Simulation summary

Li3NbS3Te (R3m), -2% biaxial strain in the (0001) plane; PET-OMat-S (machine-learned potential); energy difference ΔE with respect to the unstrained lattice 1.109 meV atom⁻¹; mean in-plane stress σ$_{∥}$ (positive = tensile) -0.297 GPa
PtCu (P4/nmm); WC; calculated band gap 0.00 eV
Sr$_{2}$CaPbTe$_{4}$ (P2/m, monoclinic), +1.5% axial strain in the [001] direction; r²SCAN; maximum distance from Pb to its first-shell neighbors 3.295 Å; ⟨ε$_{⊥}$⟩ -0.427 %
Ga2SSe2 (Imm2); optB88-vdW; mean atomic volume 24.4 A^3/atom
RhSrNaF6 (P312); r²SCAN; formation energy from the elements -2.91 eV atom⁻¹
D03 Fe3Ga (Fm-3m), at 6 GPa; rMS-RPBEl; average DOS within approximately ±0.2 eV of the Fermi level 1.012 states/eV per atom; mean magnitude of the group velocity on the Fermi surface 2.640 10⁵ m/s; spin polarisation near the Fermi level -54.12 %; maximum site-projected spin moment 2.367 μ_B; vs experiment: Fe3Ga (Fm-3m) at ambient pressure: ordered moment = 1.7 μB (for Fe)
LuPb (Cmcm, orthorhombic); PET-MAD-S 1.6 (machine-learned potential); formation energy from the elements -0.46 eV atom⁻¹
Ca$_{2}$HfVN$_{4}$ (P2/m, monoclinic), lattice parameters set to Ca$_{2}$HfTaN$_{4}$ values; r²SCAN+rVV10 (remark: doubtful: the cells may be in different spin or electronic states, so their differences needn't come from the stated change); average DOS within approximately ±0.2 eV of the Fermi level 0.157 states/eV per atom
Na$_{2}$ZnSnSe$_{2}$S$_{2}$ (C2, monoclinic); GGA-PBEsol; formation energy from the elements -0.73 eV atom⁻¹
Mg$_{3}$NSb (Pm$\bar{3}$m, cubic), under 10 GPa; LDA; mean atomic volume 14.4 A^3/atom
Fr$_{2}$SnCl$_{4}$ (I4/mmm, tetragonal); r²SCAN; average high-frequency dielectric constant 3.590; mean long-wavelength refractive index 1.895
PbB$_{2}$HfS$_{6}$ (R$\bar{3}$, rhombohedral); GGA-PBEsol; θ$_{D}$^el 264.0 K